- Ta₂HfC₃ (Immm, orthorhombic): PET-OMAD-S (machine-learned potential) K0 283 GPa
- TaCu (R-3m, rhombohedral): EAM (force field) lowest optical phonon frequency at Γ (imaginary shown as negative) 73.17 1/cm
- YSc2InN4 (P2/m): r²SCAN formation energy per atom -1.56 eV atom⁻¹
- Hf₅MoC₄ (P-3m1, trigonal), pressurized to 4 GPa: GGA-PBEsol density of states N(E) averaged over approximately EF ± 0.2 eV 0.380 states/eV per atom
- IrAl (R-3m, rhombohedral): DFT-LDA computed band gap Eg 0.00 eV
- RuCoIr₂Si₈ (P2/m, monoclinic), uniaxial strain ∥ [010]: +3%, transverse dimensions constant: GGA-PBE density of states N(E) averaged over approximately EF ± 0.4 eV 0.464 states/eV per atom, energy relative to the unstrained structure 7.558 meV atom⁻¹, uniaxial tensile stress (negative in compression) 5.341 GPa
- MgCdTe₂ (P3m1, trigonal), +4.5% shear deformation between [1-100] and [0001]: GGA-PBE conduction-band effective mass 0.11 m0
- SnBi₂Te₄ (I-4m2, tetragonal), pressurized to 1 GPa: GGA-PBE volume 35.0 Å^3/atom
- antimony triiodide (P-31m, trigonal): PET-OMAD-S+D3(BJ) (machine-learned potential) GH 8.66 GPa, VRH Young's modulus 22.41 GPa, elastic constant C11 32.85 GPa, elastic constant C12 11.20 GPa, elastic constant C13 11.84 GPa, elastic constant C33 27.71 GPa
- V2SSe2 (P-3m1), at 1 GPa: DFT-LDA maximum local spin moment 1.475 μB
- TiFeO₃ (Cmcm, orthorhombic): MACE-MPA-0 (machine-learned potential) ΔE relative to R-3 105.9 meV atom⁻¹
- In₄Al₂P₅As (Pmm2, orthorhombic): GGA-PBEsol (remark: doubtful) static dielectric constant 13.0
- Li2Si2O5 (Ccc2): GGA-PBEsol volume 11.4 Å^3/atom [lab value: volume 11.23 Å³/atom (293 K, diffraction)]
- scandium mononitride (Fm-3m, cubic), in the TiN lattice: GGA-PBEsol K0 428 GPa [lab value: ScN (Fm-3m): bulk modulus 221 GPa (powder, synchrotron XRD in a diamond anvil cell to 53.9 GPa)]
- ScNbH₂ (Pmmm, orthorhombic): GGA-PBEsol formation energy per atom -0.42 eV atom⁻¹
- Ga₃Li (Pm-3m, cubic): GGA-PBE volume 17.0 Å^3/atom